DFT results

With BEEF-vdW, we obtain for Cs₄Pb₃GeSb₄ in No. 8 (remark: doubtful: it includes the strain energy of another functional's geometry) a formation enthalpy of -0.3 eV/atom.
Calculations on Pt₂In₃ in No. 164 with HISS yield a density of states within about 0.4 eV of the Fermi energy of 0.195 states/eV per atom.
Calculations on a BaAu₂GeTe₄(010) slab in No. 23 (15.9 Å thick) with HSE06 yield a surface energy per unit area of 0.1 J/m2.
Calculations on Ti₃Cu₂AgS₈ in No. 166 with PET-MAD-S 1.6 (machine-learned potential) yield a bulk modulus of 88 GPa.
Calculations on IrCo in No. 62 with r²SCAN+rVV10 yield a magnetic moment of 1.0 Bohr magnetons per atom.
Calculations on CaV₂O₅ in No. 59 with r²SCAN (remark: not the ground state) yield an a-axis lattice constant of 3.568 Å, a b lattice parameter of 11.30 Å and a lattice parameter c of 4.959 Å. In the lab, it shows a = 3.6 Å (X-ray diffraction, on the paper's own axes).
Calculations on the point defect Ru_In in CuAl2-type AgIn₂ (doped with 25% ruthenium) with r²SCAN yield a mean distance between the dopant and its 15 nearest neighbours of 3.291 Å and a ΔV_atom/V_atom of -13.17 %.
Calculations on Hf₂Bi₃Sb₃ in No. 8 with r²SCAN yield a computed VBM–CBM gap of 0.0 eV.